DFT results

## titanium platinum silicide TiPtSi (Pnma)
DFT-r2SCAN results
calculated energy band gap: 0.00 eV

## Cu3AsS4 (I-42m)
DFT-HSE06 results
calculated energy band gap: 1.18 eV
observed: band gap 1.2 eV